{"formula": "ordered ZnS0.4Se0.4Te0.2", "sg": "No. 160", "xc": "HISS", "calculated E_g (direct) [eV]": 1.660}
{"formula": "ordered Mg0.25Cd0.75S0.75Se0.25", "sg": "No. 6", "xc": "PBEsol", "hole eff. mass (directional harmonic avg.) [m₀]": 0.358, "shear modulus (VRH average) [GPa]": 16.54, "Young's modulus E in the Hill approximation [GPa]": 45.26, "Poisson's ratio (Voigt–Reuss–Hill average)": 0.368, "longitudinal sound speed in the polycrystalline material [km s⁻¹]": 4.216, "transverse acoustic velocity v_T in polycrystalline form [km s⁻¹]": 1.925}
{"formula": "fcc platinum", "case": "+2.25% biaxial strain in the (111) plane", "xc": "r2SCAN", "lattice constant a [angstrom]": 3.965, "crystallographic density D_x [g cm⁻³]": 20.82, "average nearest-neighbor distance ⟨d_NN⟩ [angstrom]": 2.758, "minimum first-shell distance around Pt [angstrom]": 2.758, "maximum first-shell Pt–neighbour separation r_max [angstrom]": 2.849, "out-of-plane strain normal to (111) [%]": -2.695, "expt.": "unstrained Pt (cubic, Fm-3m): density 21450 kg/m³, or 21.45 g/cm³ (293 K); unstrained Pt (fcc, Fm-3m): a = 3.91 Å (X-ray diffraction)"}
{"formula": "Rh6ZnAgGa4", "sg": "No. 139", "xc": "optB86b-vdW", "calculated band-gap energy [eV]": 0.00}
{"formula": "IrNi4Zn5", "sg": "No. 123", "xc": "r2SCAN", "density of states within about 0.2 eV of the Fermi energy [states/eV per atom]": 0.403}
{"formula": "NaKTe", "sg": "No. 189", "xc": "PBEsol", "volume [Å3/atom]": 35.7, "expt.": "NaKTe (Pnma): volume 33.78 Å³/atom (diffraction)"}
{"formula": "Zr3Sc3Ru2Pd4", "sg": "No. 139", "xc": "SevenNet-l3i5 (machine-learned potential)", "frequency of the lowest Γ-point optical mode (negative values denote imaginary frequencies) [cm^-1]": 19.41}
{"formula": "SrAl2Si2O8", "sg": "P-3", "xc": "PBEsol", "remark": "without LO-TO splitting", "top zone-centre optical mode [cm^-1]": 1156}
{"formula": "1T-platinum disulfide", "case": "at 4.5 GPa", "xc": "SCAN+rVV10", "calculated band-gap energy [eV]": 0.35, "expt.": "PtS2 (P-3m1) at ambient pressure: band gap 0.7 eV (powder, quoted from Hulliger)"}
{"formula": "PtCuAl2", "sg": "No. 225", "xc": "r2SCAN+rVV10", "density of states within about 0.2 eV of the Fermi energy [states/eV per atom]": 0.205, "average Fermi velocity [10⁵ m/s]": 11.92}
{"formula": "MgTe", "sg": "R3m", "case": "at 0.5 GPa", "xc": "r2SCAN", "relative change in volume ΔV/V_0 [%]": -1.372}
{"formula": "Ga2AlP3", "sg": "No. 156", "xc": "DSH", "calculated E_g (direct) [eV]": 2.585}
{"formula": "K2PtS2", "sg": "No. 36", "xc": "r2SCAN", "remark": "without LO-TO splitting", "top zone-centre optical mode [cm^-1]": 351}
{"formula": "ordered BiOBr0.5I0.5", "sg": "No. 99", "xc": "rev-vdW-DF2", "volume [Å3/atom]": 23.0}
{"formula": "FeIrSi2", "sg": "No. 123", "xc": "mBEEF", "volume [Å3/atom]": 11.6}
{"formula": "CaPb2Te3", "sg": "No. 71", "xc": "LDA", "hole eff. mass (directional harmonic avg.) [m₀]": 0.153}
{"formula": "CaCdCu4O6", "sg": "No. 25", "case": "+1.5% biaxial strain in the (100) plane", "xc": "HSE12s", "volume [Å3/atom]": 12.2}
{"formula": "Ca4OS3", "sg": "No. 31", "case": "+1.2% shear strain between [100] and [010]", "xc": "HSE06", "calculated E_g (direct) [eV]": 3.896, "E_strain [meV atom⁻¹]": 0.050, "τ [GPa]": 0.053}
{"formula": "BaCu2As2", "sg": "No. 129", "xc": "AM05", "enthalpy of formation [eV per atom]": -0.54}
{"formula": "CuAl", "sg": "No. 123", "xc": "BEEF-vdW", "volume [Å3/atom]": 13.6, "expt.": "CuAl (C2/m): volume 14.03 Å³/atom (diffraction)"}
{"formula": "Ga2Al5As2Sb5", "sg": "No. 160", "xc": "PET-OMat-S (machine-learned potential)", "c44 [GPa]": 26.78, "Poisson's ratio (Voigt–Reuss–Hill average)": 0.253, "Vickers hardness H_V from an empirical formula [GPa]": 4.591, "longitudinal sound speed in the polycrystalline material [km s⁻¹]": 4.600, "transverse acoustic velocity v_T in polycrystalline form [km s⁻¹]": 2.646, "Θ_D (elastic) [K]": 287.4}
{"formula": "SrAgRhH6", "sg": "No. 216", "xc": "LMBJ", "calculated E_g (direct) [eV]": 3.878}
{"formula": "MnMo3S8", "sg": "No. 166", "xc": "TM", "remark": "doubtful: it includes the strain energy of another functional's geometry", "energy of mixing ΔE_mix (reference states: MnS2 and MoS2, both in space group R-3m) [meV atom⁻¹]": 61.29}
{"formula": "ordered Cd0.5Zn0.5Ga3", "sg": "No. 123", "xc": "WC", "density of states within about 0.2 eV of the Fermi energy [states/eV per atom]": 0.359}